DFT results

orthorhombic ordered Ga₀.₂₅Al₀.₇₅N (space group Pmn2₁)
functional: HSE06
phonon thermal conductivity in the direction of highest conductivity at 300 K from HSE06 Boltzmann transport calculations: 125.35 W/(m K)

VMnCoGa (space group F-43m)
functional: r2SCAN
maximum atomic magnetic moment μ_max: 2.24 Bohr magnetons
magnetization: 0.00 T
abs((N_↑ − N_↓)/(N_↑ + N_↓)) at EF: 95 %
measured: VMnCoGa (alloy, Fm-3m): saturation moment per atom 0.0925 μB (5 K, magnetization)

tetragonal InCu₂Sc₂ (111) (space group P4/mbm)
functional: r2SCAN
E_surf: 1.44 J/m2

tetragonal Ga₃Fe₂N₅ (space group I4̄m2), temperature: 300
functional: r2SCAN
remark: without scattering by spins
largest eigenvalue of κ_lat (r2SCAN, phonon BTE, T = 300 K): 114.71 W/(m K)
direction-averaged phonon thermal conductivity of the isotopically pure crystal at 300 K from the Boltzmann transport equation with r2SCAN: 115.50 W/(m K)
lattice contribution to the thermal conductivity along a at 300 K (Boltzmann transport, r2SCAN functional): 114.71 W/(m K)
b-axis κl at T = 300 K obtained by solving the BTE with the r²SCAN functional: 114.71 W/(m K)
lattice contribution to the c-axis thermal conductivity at 300 K from Boltzmann transport theory at the r2SCAN level: 82.70 W/(m K)

tetragonal NiCs₄O₄ (space group I4̄)
functional: r2SCAN+U
remark: the magnetic order is undecided
maximum atomic magnetic moment μ_max: 1.25 Bohr magnetons
magnetization: 0.11 T

tetragonal CoCaN (space group P4₂/mmc), double counting: fixed, bands: r2scan, kelvin: 600, wavelength: 5000
functional: r2SCAN+DMFT at 600 K with no U on the anions and a fixed double counting
remark: as a metal, which may be false
calculated paramagnetic-state gap in the dynamical mean-field theory calculation of optical properties: 0.0 eV
DMFT-calculated reflectivity R at λ = 5000 nm: 86 %
α(5000 nm) from DMFT: 34.1 per μm
ratio of DMFT to DFT optical spectral weight up to 0.5 eV: 72 %
DMFT solar absorptance of a flat surface: 52 %
visible light transmittance of a 10 nm metal film (DMFT): 64 %

cubic Y2O3 (space group Ia-3)
functional: DD-r2SCANH with spin-orbit coupling
calculated band-gap energy: 6.81 eV
measured: band gap 5.7 eV

BePO2N (space group P21)
functional: r2SCAN
density: 2.83 g/cm³
formation energy ΔEcp relative to the most competing phases: -27 meV per atom
E_coh: 5.60 eV per atom